Q: What does DFT (r2SCAN) give for SrO (space group P6₃/mmc, No. 194)?
A: The calculated energy band gap is 3.0 eV.
Experiment gives SrO (Fm-3m) a band gap of 5.8 eV.

Task: estimate the r2SCAN+D4 result for Ge2Te3I4 (space group P-3m1).
Answer: electron effective mass 0.19 mₑ

Task: estimate the phonons alone in PBEsol, at 300 K result for Mg2HgCd (space group Pmm2).
Answer: electronic mean free path ℓ at T = 300 K 15.9 nm

Task: estimate the DFT (r2SCAN) result for A15 Zr₃Au.
Answer: calculated energy band gap 0.0 eV
When it is measured, the band gap is 0 eV (a metal, no gap).

Q: What does DFT (PBEsol) give for OsO₂ (space group Pa3̄, No. 205)?
A: The ω_log is 46.6 meV and the product λ⟨ω²⟩ of EPC constant and mean square phonon frequency is 1055 meV².

Q: What does DFT (r2SCAN) give for RuAsP (space group P2/m)?
A: The formation energy is -0.5 eV/atom.

Task: estimate the r2SCAN+rVV10 result for ScSCl (space group Pmmn, No. 59).
Answer: atomic volume 23 Å^3/atom

Q: What does DFT (r2SCAN) give for HfTaAlC (space group P6̄m2, No. 187)?
A: The formation energy is -0.7 eV/atom.

Task: estimate the DFT (r2SCAN) result for rorisite (CaClF) (space group P4/nmm, No. 129).
Answer: total (electronic + ionic) dielectric constant 10

Q: What does hybrid DFT (HSE06) give for CuZn₂AlS₄ (space group I4̄, No. 82)?
A: The magnetic moment is 0.0 Bohr magnetons per atom.

Q: What does DFT (r2SCAN) give for CuP₂ (space group Pa3̄, No. 205)?
A: The frequency of the highest optical mode at q = 0 neglecting LO–TO splitting is 431 cm-1, the min. optical phonon freq. is 113 cm-1 and the RMS phonon frequency is 257 cm-1.
Measurements on CuP2 (monoclinic, P21/c) find a highest zone-centre phonon of 496 cm⁻¹ (film, 300 K, Raman).

Q: What does r2SCAN+rVV10 give for Bi₂S₃ (space group R3̄m, No. 166)?
A: The frequency of the lowest-lying optic mode at the zone centre is 41 cm-1, the highest zone-centre phonon wavenumber with the longitudinal-optical (LO) correction is 269 cm-1 and the mean infrared-active phonon frequency is 107 cm-1.

Q: What does GW (G₀W₀@r2SCAN) give for La₂ZnTiO₆ (space group P2₁/c, No. 14)?
A: The calculated energy band gap is 5.0 eV.
Experiment gives it a band gap of 3.9 eV (powder, diffuse reflectance).

Task: estimate the DFT (r2SCAN) result for Cs₂LaF₅ (space group I4̄m2, No. 119).
Answer: magnetic moment 0.0 Bohr magnetons per atom

Q: What does hybrid DFT (HSE06) give for SbIF₂ (space group Amm2, No. 38)?
A: The calculated energy band gap is 1.2 eV.

Q: What does r2SCAN+rVV10 give for BiTaO₄ (space group P2/c, No. 13)?
A: The E_hull (compound itself excluded from the hull) is 24 meV/atom.

Q: What does GW (G₀W₀@r2SCAN) give for Ca₅MgP₄ (space group Pmn2₁, No. 31) (start: r²SCAN)?
A: The calculated energy band gap is 2.6 eV.

Q: What does r2SCAN+rVV10 give for CsLuF₄ (space group Cmcm, No. 63) (remark: without LO-TO splitting)?
A: The top zone-centre optical mode is 544 cm-1.

Q: What does DFT (r2SCAN) give for CsPd₄CdTe₂ (space group P4/mmm, No. 123)?
A: The calculated energy band gap is 0.0 eV.

Q: What does DFT (r2SCAN) give for Ca4PH3I2 (space group R-3m)?
A: The mass density is 3.38 g/cm3, the E_hull (compound itself excluded from the hull) is 38 meV/atom and the E_coh per atom is 3.33 eV/atom.

Q: What does DFT (r2SCAN) give for Pt₄Ag₄Cd (space group I4/mmm, No. 139)?
A: The mass density is 14.89 g/cm3, the E_coh per atom is 4.00 eV/atom and the N(EF) is 0.412 per eV per atom.

Q: What does DFT (r2SCAN) give for ThSeS (space group P2₁/m, No. 11)?
A: The hole Fröhlich coupling constant α is 4.41, the large-polaron binding energy Ep (holes) is 142.2 meV, the mean LO-phonon energy ELO is 30 meV, the electronic dielectric constant used for the polaron calculation is 5.15 and the total (electronic + ionic) dielectric constant used for polaron modeling is 12.1.

Q: What does vdW-DF-cx give for Nb₂Sb₃S₄Cl (space group P6̄m2, No. 187)?
A: The calculated energy band gap is 0.0 eV.

Q: What does r2SCAN+D4 give for AsSI (space group P21/c)?
A: The magnetic moment is 0.0 Bohr magnetons per atom.

Task: estimate the DFT (r2SCAN) result for WFeP (space group Pnma) (remark: the magnetic order is undecided).
Answer: maximum on-site magnetic moment 0.17 μB, saturation magnetization 0.00 T, unsigned degree of spin polarisation at EF 0.0 % and energy gain of the FM state over the most stable alternative spin configuration -1 meV per magnetic atom

Task: estimate the r2SCAN+U result for KSrCo₂O₄ (space group I4̄, No. 82).
Answer: magnetic moment 0.1 Bohr magnetons per atom

Task: estimate the r2SCAN+rVV10 result for CuHfTaSe₅ (space group Cmc2₁, No. 36).
Answer: formation energy -1.0 eV/atom

Q: What does hybrid DFT (HSE06) give for CaAl2O4 (space group P21/m)?
A: The atomic volume is 10 Å^3/atom.
Experimentally, CaAl2O4 (P21/c) has a volume of 12.76 Å³/atom (diffraction).

Task: estimate the DFT (r2SCAN) result for In₂GaAlP₄ (space group Pc, No. 7).
Answer: total (electronic + ionic) dielectric constant 11

Q: What does r2SCAN+rVV10 give for Be₃TiN₃ (space group P6̄m2, No. 187) (remark: the magnetic order is undecided)?
A: The maximum on-site magnetic moment is 0.55 μB, the saturation magnetization is 0.21 T, the unsigned degree of spin polarisation at EF is 58 % and the energy gain of the FM state over the most stable alternative spin configuration is 1 meV per magnetic atom.

Q: What does hybrid DFT (HSE06) give for MgCrMoO4 (space group Imm2)?
A: The maximum on-site magnetic moment is 2.45 μB and the saturation magnetization is 0.00 T.

Q: What does DFT (r2SCAN) give for CuSi2BAs4 (space group I-4)?
A: The magnetic moment is 0.0 Bohr magnetons per atom.